DFT-PBEsol predicts that ScAlN$_{2}$ (P4/mmm) (+2% biaxial (110) strain at constant perpendicular cell length) has a computed energy gap of 0.67 eV.
DFT-PBEsol predicts that Ca$_{3}$Sn$_{2}$O$_{7}$ (Cmcm) has a computed energy gap of 2.53 eV.
rVV10 gives WTa3Se4Te4 (P3m1) (+0.5% uniaxial strain along [0001]) a computed energy gap of 0.00 eV.
As measured, unstrained RuSi0.5Ge0.5 (alloy, P213) has a band gap of 0.2 eV (electrical transport). HSE06@PBE gives Ru$_{2}$GeSi (P2$_{1}$) (-2.25% [010] uniaxial strain, lateral dimensions fixed) (remark: doubtful: the step to a band edge, which was taken from another method's bands, may not hold here) a computed energy gap of 0.15 eV.
GFN1-xTB (tight binding) gives ZrSi$_{3}$C$_{4}$ (Pmm2) (lattice fixed to that of GeSi$_{3}$C$_{4}$) a computed energy gap of 0.00 eV.
DFT-PBEsol predicts that GeTi3O8 (R3m) has a computed energy gap of 3.51 eV.
hybrid DFT (HSE06) predicts that Na$_{2}$YAuBr$_{6}$ (Fm-3m) has a computed energy gap of 2.88 eV.
rev-vdW-DF2 predicts that BiTaSe4 (P-6m2) (+1.5% biaxial strain in the (0001) plane) has a computed energy gap of 0.00 eV.
DFT-PBE gives SrLaAlO$_{4}$ (I4mm) a computed energy gap of 3.11 eV.
HSEsol gives GeZr2SiO8 (Cmm2) a computed energy gap of 4.07 eV.
DFT (LDA) predicts that HgZnSSe (P3m1) (remark: doubtful: the gap is so narrow that the bands may be crossed or inverted) has a computed energy gap of 0.03 eV.
Measurements on unstrained LiTaO3 (R3c) find a band gap of 4.8 eV. HSE06@PBE gives ferroelectric LiTaO3 (R3c) (+1.6% uniaxial strain along [0001]) a computed energy gap of 5.67 eV.
As measured, Si (P63/mmc) has a band gap of 1.2 eV (4-layer polytype, optical transmission). PBEsol0 gives 2H-Si a computed energy gap of 1.59 eV.
In the lab, NiBr2 (phase not stated) shows a band gap of 3.5 eV (charge-transfer gap). HSEsol gives NiBr$_{2}$ (P-3m1) a computed energy gap of 3.06 eV.
Experimentally, HgS (red, P3121) at ambient pressure has a band gap of 2.07 eV. SCAN gives HgS (P6$_{3}$mc) (12 GPa) a computed energy gap of 0.00 eV.
WC gives PbSi$_{2}$N$_{4}$ (Imma) (remark: doubtful: the gap is so narrow that the bands may be crossed or inverted) a computed energy gap of 0.14 eV.